PBE run on BaSnN2C2S2Cl2 (No. 6), (001) biaxial strain, ε = +0.8% finished: calculated direct band gap = 2.793 eV
r²SCAN run on YTaO4 (No. 115) finished: calculated direct band gap = 3.220 eV [measured: YTaO4 (C2/c): optical gap 5.0 eV (single crystal, absorption edge from Tauc plots of polarized transmittance)]
GW (G0W0@PBEsol) run on tetragonal BaTiO3 finished: calculated direct band gap = 3.801 eV [measured: smallest direct gap 3.13 eV (tetragonal, single crystal, 298 K, from k^2 extrapolation, optical absorption edge)]
HSE06@PBE run on Ga2TeSe (No. 160), (0001) biaxial strain, ε = -1% finished: calculated direct band gap = 0.891 eV [measured: GaTe0.5Se0.5 (alloy, monoclinic, C2/m): band gap 1.8 eV (nanostructure, photoluminescence)]
HSEsol run on LaAgTa2O7 (No. 119), -3% [110] uniaxial strain finished: calculated direct band gap = 2.683 eV
HSE06 run on Ga2MoO6 (No. 136) finished: calculated direct band gap = 1.956 eV
HSE06 run on zinc blende ZnO finished: calculated direct band gap = 2.386 eV [measured: band gap 3.27 eV (zinc blende)]
PW91 run on ZrTi3O8 (P-4m2), +2.4% biaxial strain in the (001) plane, other dimensions held finished: calculated direct band gap = 2.077 eV
r²SCAN run on In4Ga2P3As3 (Cm), +1.8% shear strain between [001] and [010] finished: calculated direct band gap = 0.615 eV
revPBE run on wurtzite ZnSe finished: calculated direct band gap = 1.515 eV [measured: band gap 2.8 eV (wurtzite, 0 K, direct)]
LDA run on CsRbSnF6 (P3m1), +2% biaxial strain in the (10-10) plane finished: calculated direct band gap = 5.105 eV
PBE+D3 run on AgLiCl2 (R-3m), -1% uniaxial strain along [0001] finished: calculated direct band gap = 3.122 eV